Simulation summary

PBE predicts that TiBiAlRuO6 (#146) has a cell volume per atom of 11.4 Å3/atom.

SevenNet-0 (machine-learned potential) predicts that Si2CGe (#122) has a cell volume per atom of 14.9 Å3/atom.

PBE gives SeO3 (#62) a cell volume per atom of 10.5 Å3/atom. When SeO3 (P-421c) is measured, the volume is 15.32 Å³/atom (diffraction).

PBE+D3(BJ) gives Sb2Se3 (#62) a cell volume per atom of 26.4 Å3/atom. When it is measured, the volume is 26.92 Å³/atom (diffraction).